First-principles data

## HfGe₃O₈ in Cmmm, No. 65, (001) biaxial strain, ε = -3.6%
PBE results
calculated VBM–CBM gap: 2.16 eV

## Lu₂Pb₂O₇ in C2/m, No. 12
SevenNet-l3i5 (machine-learned potential) results
isotropic shear modulus μ (Hill approximation): 19.38 GPa
aggregate Young's modulus Y (VRH): 54.08 GPa
Poisson's ratio (Hill): 0.396
longitudinal acoustic velocity (polycrystalline average): 3.795 km/s
transverse sound velocity vt of the polycrystalline aggregate: 1.578 km/s
θD from the mean sound velocity: 206.7 K

## ordered Mg₀.₆₂₅Cd₀.₃₇₅S in P-4, No. 81, under uniaxial strain of +1% in the [100] direction, other dimensions fixed
WC results
E_strain: 0.520 meV per atom
uniaxial tensile stress (negative in compression): 0.692 GPa

## ordered Ge₀.₅Si₂.₅N₄ in I-4, No. 82, +1.5% [110] uniaxial strain
SevenNet-l3i5 (machine-learned potential) results
cell volume per atom: 10.1 Å^3/atom

## 4H-germanium, (0001) biaxial strain, ε = -1.5%
PBE results
remark: without LO-TO splitting
maximum zone-center phonon frequency (no LO-TO splitting): 289 1/cm
experiment: unstrained Ge (Fd-3m): highest zone-centre phonon = 301 cm⁻¹ (Raman spectroscopy)

## Sr2BiVO6 in P4/mmm
PBEsol results
remark: not the ground state
density of states within about 0.2 eV of the Fermi energy: 0.269 states/eV per atom
spin polarization around the Fermi energy: 68.76 %
maximum atom-resolved spin moment: 0.814 Bohr magnetons

## columbite-type stannic oxide
LDA results
remark: doubtful
average electronic part of the relative permittivity: 4.888
static refractive index n(0) averaged over directions: 2.211
experiment: SnO2 (rutile, P42/mnm): electronic permittivity = 4; SnO2 (tetragonal, P42/mnm): refractive index = 1.997 (293 K)

## KLaSn2O6 in P4/mmm
r2SCAN results
remark: doubtful
directionally averaged hole effective mass (harmonic mean): 1.958 m_0

## YAlO₃ (yttrium orthoaluminate) in R3m, No. 160
PBEsol results
density ρ: 4.647 g/cm³
⟨dNN⟩: 1.929 Å
lattice parameter along the a axis: 3.418 Å
c lattice constant: 17.36 Å
average nearest-neighbor distance at the 6-coordinate Y site: 2.245 Å
experiment: YAlO3 (orthorhombic, Pnma): density = 5.35 g/cm³ (single crystal, undoped)

## WMoSe₃Te, freestanding sheet, uniaxially strained by -0.75% along a shortest lattice vector
PBEsol results
in-plane strain perpendicular to the loading direction: 0.134 %

## Ni₃Sb₂PBr in C2, No. 5, +1.5% [100] uniaxial strain
PBEsol results
distance from bromine to the furthest atom in its first coordination sphere: 2.414 Å

## CoInCu in P3m1
PBE results
cell volume per atom: 15.4 Å^3/atom

## InAlP2 in P-4m2, -3% uniaxial strain along [001], other dimensions held
B3PW91 results
calculated smallest valence-to-conduction band gap at the same k-point: 2.971 eV
experiment: In0.5Al0.5P (zincblende random alloy, F-43m): smallest direct gap = 2.6 eV (film, low-temperature optical absorption)

## Mn₆O in P-31m, No. 162, +0.5% [0001] uniaxial strain
PBE results
cell volume per atom: 10.2 Å^3/atom

## VCoSi in F-43m, No. 216, -3% equibiaxial strain in (001), other strain components zero
PBE results
electron band mass: 0.27 m_0

## TaWC₂ in P4/mmm, No. 123, +3.6% equibiaxial strain in (100), other strain components zero
PBE results
density of states within about 0.2 eV of the Fermi energy: 0.459 states/eV per atom
Fermi velocity averaged over the Fermi surface: 7.383 10⁵ m/s
mean biaxial stress (tension positive): 24.37 GPa

## Mg₃CdHgSSe₄ in Pm, No. 6, (001) biaxial strain, ε = -1.2%
PBE results
electron band mass: 0.12 m_0

## PdNiGe₂ in Pmn2₁, No. 31
PBEsol results
lowest ω_opt(Γ) (< 0 if imaginary): 85.14 1/cm

## GaAlPBi in P1, No. 1
PET-OMat-S (machine-learned potential) results
cell volume per atom: 26.7 Å^3/atom

## MoReTe₄ in P-6m2, No. 187
r2SCAN+rVV10 results
density of states within about 0.2 eV of the Fermi energy: 0.604 states/eV per atom

## GeSSe in P3m1
rSCAN results
remark: doubtful: it includes the strain energy of another functional's geometry
E_f: -0.18 eV/atom

## TaP in P-6m2, at 2.5 GPa
LAK results
density of states within about 0.2 eV of the Fermi energy: 0.134 states/eV per atom

## TaW₂MoS₈ in Pmm2, No. 25, under +2.25% shear between [100] and [001]
LDA results
density of states within about 0.4 eV of the Fermi energy: 0.216 states/eV per atom

## Sr₃Ni₂O₅ in Immm, No. 71
PET-OMat-S (machine-learned potential) results
remark: without LO-TO splitting
maximum zone-center phonon frequency (no LO-TO splitting): 546 1/cm